r2SCAN gives Al₂InPAs₂ (Cm, monoclinic) a volume of 23.7 Å³/atom.
HSE06 gives Ge₂C₃ (C2/m, monoclinic) a volume of 10.7 Å³/atom.
AM05 gives Pt₂VHf (Imma, orthorhombic) a volume of 16.0 Å³/atom.
HSE06 predicts that AlGaB₃N₅ (R3m, rhombohedral) (at 5 GPa) has a volume of 7.6 Å³/atom.
LDA predicts that Pb2Zn2S3Te (R3m) has a volume of 25.9 Å³/atom.
EAM (force field) gives Ni2Ag3 (R-3m) a volume of 15.1 Å³/atom.
rVV10 gives TiHfSe₃Te (P3m1, trigonal) a volume of 25.4 Å³/atom.
LDA gives Ga₂CuNi (I4̄m2, tetragonal) a volume of 12.1 Å³/atom.
LDA predicts that ordered TiS₁.₂₅Te₀.₇₅ (P3m1, trigonal) (-1.2% [112̄0] uniaxial strain) has a volume of 20.5 Å³/atom.
B3LYP gives ZnCdSeTe (P3m1, trigonal) (-3% isotropic strain within the (0001) plane) a volume of 29.2 Å³/atom.
BLYP gives Ir₂MoTi₃ (Cmmm, orthorhombic) (+1% isotropic strain within the (001) plane) a volume of 15.9 Å³/atom.
LAK gives Al₃RuTa₂ (R3̄m, rhombohedral) a volume of 15.6 Å³/atom.
rVV10 predicts that Pt₃S₅O (R3, rhombohedral) has a volume of 18.0 Å³/atom.
r2SCAN gives MoCdN₂ (P6₃/mmc, hexagonal) a volume of 11.3 Å³/atom.
r2SCAN+D3(BJ) gives LuYLi₆As₄ (C2/m, monoclinic) a volume of 16.7 Å³/atom.
PBEsol predicts that Al₂B₃N₅ (Imm2, orthorhombic) (at 6 GPa) has a volume of 7.4 Å³/atom.
r2SCAN gives VSr₃AsO₈ (R3m, rhombohedral) a volume of 14.0 Å³/atom.
r2SCAN+D3(BJ)-ATM gives AlZnNO (Pmc2₁, orthorhombic) a volume of 10.9 Å³/atom.
HSE12 predicts that PbMg₂SiSb₄ (I4̄, tetragonal) (+1.6% isotropic strain within the (001) plane) has a volume of 33.2 Å³/atom.
PBEsol predicts that ordered Sn₀.₂₅Si₀.₂₅Ge₀.₅ (P4̄m2, tetragonal) (-1.5% isotropic strain within the (001) plane) has a volume of 24.2 Å³/atom.
r2SCAN+rVV10 gives Li2Sr2BrCl5 (P1) a volume of 24.7 Å³/atom.
PBEsol gives Pt₃Ag (Pmmm, orthorhombic) a volume of 15.3 Å³/atom. As measured, Pt3Ag (Pm-3m) has a volume of 14.83 Å³/atom (diffraction).
PET-OMat-S (machine-learned potential) gives In₂Pt₂Sr (I4/mmm, tetragonal) a volume of 23.8 Å³/atom.
AM05 gives AlMn₂Ge (I4mm, tetragonal) a volume of 13.1 Å³/atom.
r2SCAN+D3(BJ)-ATM gives BaHfSb2O8 (P-3m1) a volume of 17.7 Å³/atom.
r2SCAN predicts that Co₃Ge (Pm3̄m, cubic) has a volume of 11.6 Å³/atom.
r2SCAN+rVV10 gives Zr₂CO (R3̄m, rhombohedral) a volume of 12.6 Å³/atom.
r2SCAN gives CaTi2Cu3 (P4/mmm) (remark: doubtful) a volume of 16.5 Å³/atom.
PET-MAD-S 1.6+D3(BJ) (machine-learned potential) predicts that P₂S₃ (Pmn2₁, orthorhombic) has a volume of 24.7 Å³/atom.
r2SCAN-L gives SnKO₃ (P4mm, tetragonal) a volume of 16.6 Å³/atom.
HSE06 predicts that CdAgNaSiO₄ (I4̄, tetragonal) has a volume of 13.9 Å³/atom.
PET-OMat-S (machine-learned potential) predicts that Rh₃CoAs₄ (Pm, monoclinic) has a volume of 15.4 Å³/atom.